Computed values

ordered AgLiTa1.5Nb0.5O6 [R3, #146] ((0001) plane strained biaxially by +0.8%) was studied in PBEsol, where its strain normal to the (0001) plane equals -0.610 %. Within WC, T′-phase lanthanum cuprate (remark: doubtful) is found to have a density of states within about 0.2 eV of the Fermi level of 0.126 states/eV per atom. Measurements on CaPd2Si2 (I4/mmm) at ambient pressure find a = 4.22, c = 9.77 Å. CaPd2Si2 [I4/mmm, #139] (6 GPa) was studied in LDA, where its lattice constant a equals 4.053 Å, its lattice constant c equals 9.719 Å, its density equals 6.430 g/cm³, its mean distance to the nearest neighbour equals 2.498 Å and its mean distance from the Pd site to its 4 nearest neighbours equals 2.396 Å. CoNiSn2 [Pmm2] was studied in r2SCAN (remark: doubtful: it includes the strain energy of another functional's geometry), where its formation energy equals 0.15 eV/atom. B1 aluminum arsenide was studied in PBEsol, where its density of states within about 0.2 eV of the Fermi level equals 0.399 states/eV per atom and its mean Fermi velocity equals 7.575 10⁵ m/s. ordered Hg0.25Zn0.75Se0.5Te0.5 [Pmm2, #25] ((001) plane strained biaxially by -0.5%) was studied in r2SCAN, where its volume equals 27.1 Å³/atom. Within r2SCAN+SOC, HfN [P-6m2] (remark: doubtful: it includes the strain energy of another functional's geometry) is found to have an energy relative to the rocksalt structure of 400.0 meV/atom. Within PBE, GaO3Sc [R3c, #161] (remark: doubtful) is found to have a hole mass (harmonic mean over directions) of 2.107 m_e. Within r2SCAN, Ge4Ni3Ru [Pm, #6] is found to have a density of states within about 0.2 eV of the Fermi level of 0.252 states/eV per atom. An atomically thin sheet of S4WZr (uniaxially strained in-plane by -0.5%, normal to a shortest lattice vector) was studied in GFN1-xTB (tight binding), where its energy relative to the unstrained cell equals 0.258 meV/atom and its uniaxial stress, positive in tension equals -0.292 N/m. ordered YSc0.5In0.5N2 [I4/mmm, #139] was studied in PBE, where its lowest optical phonon at the zone centre (negative if imaginary) equals 94.63 cm⁻¹. Experimentally, HfO2 (P21/c) has a band gap of 5.9 eV. Within HSE06@PBE, orthorhombic-I hafnia [Pbca, #61] is found to have a calculated band gap of 5.88 eV. Within PET-OMat-S (machine-learned potential), CrNbO4 [Cmmm] (on the lattice of TiNbO4) is found to have a lowest optical phonon at the zone centre (negative if imaginary) of -96.97 cm⁻¹. Within PET-OMat-S (machine-learned potential), Fe4PbSi3 [R3, #146] is found to have a shear modulus (Hill average) of 57.90 GPa, a Young's modulus (Hill average) of 151.1 GPa, an elastic constant C11 of 220.1 GPa, an elastic constant C12 of 83.70 GPa, an elastic constant C13 of 83.72 GPa and an elastic constant C33 of 220.5 GPa. Within PBE+D3(BJ), Mo3ReS8 [Pmm2, #25] is found to have a formation energy of -0.87 eV/atom. Within vdW-DF-C09, CSi3 [P3m1, #156] is found to have a formation energy of 0.29 eV/atom.